compound & space group & theory & V/N [Å³ per atom] & experiment \\
\hline
Pb2MnO4 & P4_2/mbc, #135 & r2SCAN+U & 15 & Pb2MnO4 (P-421c): volume 14.98 Å³/atom (diffraction) \\
K3Ti3Bi5Te & P-6m2 & r2SCAN+rVV10 & 31 & - \\
PbSnTe2 & R3m, #160 & r²SCAN & 34 & - \\
LiAl3V2S8 & Imm2, #44 & r²SCAN & 18 & - \\